DFT results

Compound, Space group, System, Method, Result, observed
cubic La₂CoSnO₆, Fm3̄m, under an applied pressure of 10 GPa, GGA-PBE, lattice parameter along the a axis 7.836 Å; ρ_calc 7.612 g/cm³; ⟨dNN⟩ 2.085 Å; smallest first-neighbour distance of cobalt 1.899 Å; maximum distance from Co to its first-shell neighbors 1.899 Å; relative change in volume ΔV/V0 -7.915 %, -
monoclinic CuAlCl₄, P2/m, [100] axis strained uniaxially by -2.4%, PBE+D3(BJ), lattice parameter along the a axis 5.613 Å; b lattice parameter 3.467 Å; c 6.241 Å; ρ_calc 3.178 g/cm³; ⟨dNN⟩ 2.347 Å; smallest first-neighbour distance of copper 2.462 Å, -
SnHfSiO6, P2, +1% biaxial strain in the (001) plane, GGA-PBE, lattice parameter along the a axis 5.691 Å; b lattice parameter 6.420 Å; c 5.695 Å; ρ_calc 3.780 g/cm³; ⟨dNN⟩ 1.772 Å; smallest first-neighbour distance of hafnium 1.940 Å, -
tetragonal MgCdTe₂, I4̄2d, -, GGA-PBEsol, lattice parameter along the a axis 6.460 Å; c 12.95 Å; ρ_calc 4.815 g/cm³; ⟨dNN⟩ 2.793 Å, -
δ-MoN, P63mc, +1.5% biaxial strain in the (0001) plane, r²SCAN, lattice parameter along the a axis 5.835 Å; c 5.589 Å; ρ_calc 8.863 g/cm³; ⟨dNN⟩ 2.150 Å; smallest first-neighbour distance of molybdenum 2.138 Å; maximum distance from Mo to its first-shell neighbors 2.235 Å, "unstrained MoN (hexagonal): density 9.18 g/cm³ (theoretical density); unstrained MoN (hexagonal, N superlattice, P63mc): a = 5.725, c = 5.608 Å"
Ti3C2Si, P63/mmc, +0.75% biaxial strain in the (11-20) plane, GGA-PBE, lattice parameter along the a axis 3.088 Å; c 17.86 Å; ρ_calc 4.433 g/cm³; ⟨dNN⟩ 2.215 Å; smallest first-neighbour distance of carbon 2.093 Å; maximum distance from C to its first-shell neighbors 2.204 Å, "unstrained Ti3C2Si (P63/mmc): a = 3.074, c = 17.68 Å (diffraction), density 4.51 g/cm³"
orthorhombic Na₆Cl₅I, Cmmm, (001)-plane biaxial strain: +0.5%, GGA-PBEsol, lattice parameter along the a axis 5.821 Å; b lattice parameter 17.25 Å; c 5.772 Å; ρ_calc 2.533 g/cm³; ⟨dNN⟩ 2.805 Å; smallest first-neighbour distance of iodine 2.886 Å, -
ZnTe, F-43m, -, GGA-PBE, lattice parameter along the a axis 6.183 Å; ρ_calc 5.423 g/cm³; ⟨dNN⟩ 2.677 Å, "a = 6.103 Å (cubic), density 5.51 g/cm³ (cubic, 298 K)"
hexagonal WReSe₄, P6̄m2, -, PBE+D3(BJ), lattice parameter along the a axis 3.277 Å; c 12.67 Å; ρ_calc 9.669 g/cm³; ⟨dNN⟩ 2.530 Å, -
rhombohedral CdHgTe₂, R3m, [11̄00] axis strained uniaxially by -1%, GGA-PBEsol, lattice parameter along the a axis 4.576 Å; c 45.10 Å; ρ_calc 6.872 g/cm³; ⟨dNN⟩ 2.812 Å; smallest first-neighbour distance of mercury 2.814 Å; maximum distance from Hg to its first-shell neighbors 2.823 Å, -
orthorhombic Fe₃Ni₂, Immm, -, GGA-PBE, lattice parameter along the a axis 2.632 Å; b lattice parameter 3.266 Å; c 13.35 Å; ρ_calc 8.246 g/cm³; ⟨dNN⟩ 2.464 Å, -
monoclinic InAlO₃, Cm, (001)-plane biaxial strain: -2%, GGA-PBEsol, lattice parameter along the a axis 11.82 Å; b lattice parameter 3.078 Å; c 5.973 Å; ρ_calc 5.830 g/cm³; ⟨dNN⟩ 1.896 Å; smallest first-neighbour distance of oxygen 1.775 Å, -
rhombohedral Ag₂TaNbO₆, R3, (112̄0)-plane biaxial strain: +0.8%, r²SCAN, lattice parameter along the a axis 5.550 Å; c 13.92 Å; ρ_calc 7.918 g/cm³; ⟨dNN⟩ 2.016 Å; smallest first-neighbour distance of tantalum 1.902 Å; maximum distance from Ta to its first-shell neighbors 2.121 Å, -
rhombohedral Ga₃AlN₄, R3̄m, -, GGA-PBE, lattice parameter along the a axis 2.985 Å; c 29.27 Å; ρ_calc 6.445 g/cm³; ⟨dNN⟩ 2.102 Å; smallest first-neighbour distance of aluminum 2.070 Å; maximum distance from Al to its first-shell neighbors 2.070 Å, -
HfZrTi2O8, Pmmm, -1% biaxial strain in the (001) plane, GGA-PBE, lattice parameter along the a axis 3.093 Å; b lattice parameter 6.666 Å; c 6.795 Å; ρ_calc 5.850 g/cm³; ⟨dNN⟩ 2.006 Å; smallest first-neighbour distance of oxygen 1.960 Å, -
orthorhombic Fe₃PtNi₈, Pmmm, (100)-plane biaxial strain: +1.5%, GGA-PBEsol, lattice parameter along the a axis 3.478 Å; b lattice parameter 3.595 Å; c 10.74 Å; ρ_calc 10.29 g/cm³; ⟨dNN⟩ 2.468 Å; smallest first-neighbour distance of nickel 2.461 Å, -
orthorhombic WMo₃S₈, Pmm2, (001)-plane biaxial strain: +2.4%, PBE+D3(BJ), lattice parameter along the a axis 3.225 Å; b lattice parameter 12.38 Å; c 5.421 Å; ρ_calc 5.588 g/cm³; ⟨dNN⟩ 2.395 Å; smallest first-neighbour distance of molybdenum 2.394 Å, -
trigonal GaAlAsSb, P3m1, under an applied pressure of 0.5 GPa, GGA-PBEsol, lattice parameter along the a axis 4.147 Å; c 6.844 Å; ρ_calc 4.780 g/cm³; ⟨dNN⟩ 2.503 Å; smallest first-neighbour distance of arsenic 2.459 Å; maximum distance from As to its first-shell neighbors 2.505 Å, -
Ta2NbSi6, C222, -, GGA-PBEsol, lattice parameter along the a axis 4.769 Å; b lattice parameter 8.264 Å; c 6.565 Å; ρ_calc 8.002 g/cm³; ⟨dNN⟩ 2.569 Å; smallest first-neighbour distance of tantalum 2.602 Å, -
triclinic TaVNb₂O₁₀, P1, (010)-plane biaxial strain: -3%, GGA-PBE, lattice parameter along the a axis 5.344 Å; b lattice parameter 5.658 Å; c 6.447 Å; ρ_calc 5.115 g/cm³; ⟨dNN⟩ 1.812 Å; smallest first-neighbour distance of niobium 1.779 Å, -
Cu2FeSn, Amm2, at 4 GPa, GGA-PBE, lattice parameter along the a axis 4.360 Å; b lattice parameter 5.366 Å; c 9.505 Å; ρ_calc 9.011 g/cm³; ⟨dNN⟩ 2.592 Å; smallest first-neighbour distance of copper 2.506 Å, -
orthorhombic RuGe₂, Cmce, (001)-plane biaxial strain: +2%, r²SCAN, lattice parameter along the a axis 12.06 Å; b lattice parameter 5.839 Å; c 5.578 Å; ρ_calc 8.332 g/cm³; ⟨dNN⟩ 2.538 Å; smallest first-neighbour distance of germanium 2.478 Å, -
tetragonal LiCa₂InO₄, P4/mmm, -, GGA-PBE, lattice parameter along the a axis 4.086 Å; c 6.469 Å; ρ_calc 4.088 g/cm³; ⟨dNN⟩ 2.149 Å, -
Si2Ge, P63/mmc, at 15 GPa, GGA-PBEsol, lattice parameter along the a axis 4.357 Å; c 5.088 Å; ρ_calc 5.114 g/cm³; ⟨dNN⟩ 2.525 Å; average distance from the Si site to its first coordination shell 2.739 Å, -